Calculated properties

D03-ordered Fe$_{3}$Al, +1% biaxial strain parallel to (001) by HSE12s -> calculated band-gap energy 0.00 eV; vs observed: unstrained Fe3Al (Fm-3m): band gap 0 eV (metallic, no gap)
tetragonal Zn$_{2}$Y$_{6}$Ga$_{3}$Si (space group I4mm) by r²SCAN+SOC -> formation energy per atom -0.57 eV per atom
orthorhombic AgAl$_{5}$ (space group Pmmm) by DFT (PBEsol) -> volume 16.3 Å³/atom
beta-ZrSi, +3% biaxial strain parallel to (010) by DFT (PBEsol) (remark: without LO-TO splitting) -> ω$_{max}$(Γ) 359 1/cm
tetragonal Lu$_{4}$Ir$_{2}$AgAuC$_{2}$ (space group I4/mmm), [100]–[001] shear strain: +1.12% by MVS -> calculated band-gap energy 0.00 eV
monoclinic Ba$_{3}$MoO$_{6}$ (space group C2/m), +2% biaxial strain parallel to (010) by HSE06 hybrid DFT -> calculated band-gap energy 3.28 eV
tetragonal SrCd$_{3}$S$_{4}$ (space group P4/mmm), in the SrCa$_{3}$S$_{4}$ lattice by HSE06 hybrid DFT -> calculated band-gap energy 1.03 eV
tetragonal Li$_{2}$O (space group P4$_{2}$/mnm) by r2SCAN meta-GGA -> volume 9.4 Å³/atom; vs observed: Li2O (Fm-3m): volume 8.18 Å³/atom (diffraction)
trigonal TiMo$_{3}$S$_{6}$Te$_{2}$ (space group P3m1), +1.5% biaxial strain parallel to (0001) by r²SCAN+D3(BJ) (remark: without LO-TO splitting) -> ω$_{max}$(Γ) 434 1/cm
tetragonal As$_{3}$S$_{3}$O$_{2}$ (space group I4/mmm) by MACE-MPA-0+D3(BJ) (machine-learned potential) (remark: without LO-TO splitting) -> ω$_{max}$(Γ) 595 1/cm
rhombohedral ordered Ga$_{0.5}$Al$_{0.5}$P (space group R3m) by DFT (PBEsol) (remark: without LO-TO splitting) -> ω$_{max}$(Γ) 448 1/cm
tetragonal ZrRuN (space group P4/nmm) by r2SCAN meta-GGA -> mass density 8.897 g/cm³, ⟨d$_{NN}$⟩ 2.138 Å, lattice parameter a 3.143 Å, c lattice constant 7.794 Å, Ru-site bond distance averaged over the first neighbor shell 2.090 Å
K2ZnGeCl6 (space group R3), +3% biaxial strain in the (10-10) plane by B3LYP -> calculated band-gap energy 5.20 eV
orthorhombic Al$_{3}$GaSi$_{2}$O$_{10}$ (space group Pnn2) by r2SCAN meta-GGA -> lattice parameter a 7.823 Å, unit-cell parameter b 7.945 Å, c lattice constant 5.623 Å, mass density 3.486 g/cm³, ⟨d$_{NN}$⟩ 1.706 Å
monoclinic ordered Sr$_{0.5}$Ca$_{0.5}$I$_{2}$ (space group P2/m), +1% biaxial strain parallel to (100) by r²SCAN+D3(BJ) (remark: without LO-TO splitting) -> ω$_{max}$(Γ) 189 1/cm
rhombohedral Sn$_{2}$Bi$_{2}$STe$_{4}$ (space group R3m), in the Ge$_{2}$Bi$_{2}$STe$_{4}$ lattice by rVV10 (remark: without LO-TO splitting) -> ω$_{max}$(Γ) 202 1/cm
trigonal ZrSnPt$_{3}$Se$_{10}$ (space group P3m1), at 6 GPa by vdW-DF3-opt1 -> volume 20.2 Å³/atom
tetragonal CsKRb$_{2}$Ag$_{4}$Te$_{4}$ (space group I4mm) by r2SCAN meta-GGA -> volume 33.2 Å³/atom
orthorhombic Nb$_{2}$W$_{2}$CN$_{3}$ (space group Pmm2), in the V$_{2}$W$_{2}$CN$_{3}$ lattice by r²SCAN+SOC -> near-Fermi-level density of states (DOS, window half-width ≈ 0.2 eV) 0.245 states/eV per atom
cubic ZrFeRhGa (space group F$\bar{4}$3m), at 6 GPa by DFT (PBEsol) -> near-Fermi-level density of states (DOS, window half-width ≈ 0.2 eV) 0.147 states/eV per atom
RbTlCuAuI4 (space group C2), -1% uniaxial strain along [100] by HSE12s (remark: doubtful: the k-points may have missed a band edge, or a crossing of bands) -> calculated E$_{g}$ (direct) 3.853 eV
rhombohedral Y$_{2}$S$_{3}$ (space group R$\bar{3}$), in the Sc$_{2}$S$_{3}$ lattice by r2SCAN meta-GGA -> lowest zone-centre optic mode frequency (negative when imaginary) 78.65 1/cm, average electronic part of the relative permittivity 6.235, long-wavelength index of refraction (isotropic average) 2.497, Δn (n$_{e}$ − n$_{o}$) -0.101; vs observed: unstrained Y2S3 (P21/m): refractive index 2.61 (at 589 nm, only one index listed)
tetragonal HfWO$_{4}$ (space group I4$_{1}$md) by HSE12s -> volume 11.7 Å³/atom
Al3PAsSb (space group Cm) by r2SCAN meta-GGA -> lowest zone-centre optic mode frequency (negative when imaginary) 84.84 1/cm, κ$_{l}$,avg (300 K) 36.95 W m⁻¹ K⁻¹, direction-averaged lattice contribution to the thermal conductivity at 300 K with every element isotopically pure 37.50 W m⁻¹ K⁻¹
Pb3Zn2S2Se3 (space group R3m) by r²SCAN+rVV10 -> hole eff. mass (directional harmonic avg.) 0.313 m_0
trigonal NbWC (space group P3m1) by DFT (PBEsol) -> calculated band-gap energy 0.00 eV
Ti4IrRh (space group P4/mmm) by DFT (PBEsol) -> near-Fermi-level density of states (DOS, window half-width ≈ 0.2 eV) 0.420 states/eV per atom, Hill-averaged shear modulus G$_{H}$ 98.31 GPa, polycrystalline Young's modulus (Hill) 250.9 GPa, single-crystal elastic constant C11 317.8 GPa, single-crystal elastic constant C12 126.2 GPa, single-crystal elastic constant C13 133.8 GPa
zinc-blende AlSb, +0.75% biaxial strain parallel to (110) by r2SCAN meta-GGA -> volume 29.8 Å³/atom; vs observed: unstrained AlSb (F-43m): volume 28.86 Å³/atom (diffraction)
rhombohedral BaGeO$_{3}$ (space group R$\bar{3}$), -0.5% biaxial strain parallel to (11$\bar{2}$0) by r2SCAN meta-GGA -> static dielectric constant 14.1
Mn2FeNi (space group Pmm2), at 4 GPa by r²SCAN+SOC -> near-Fermi-level density of states (DOS, window half-width ≈ 0.2 eV) 1.055 states/eV per atom
YNiSb (space group F-43m), -1.2% biaxial strain in the (001) plane by DFT-LDA -> strain energy per atom 4.638 meV per atom, mean biaxial stress (tension positive) -3.189 GPa
orthorhombic TiMo$_{3}$ (space group Immm) by r2SCAN meta-GGA -> calculated band-gap energy 0.00 eV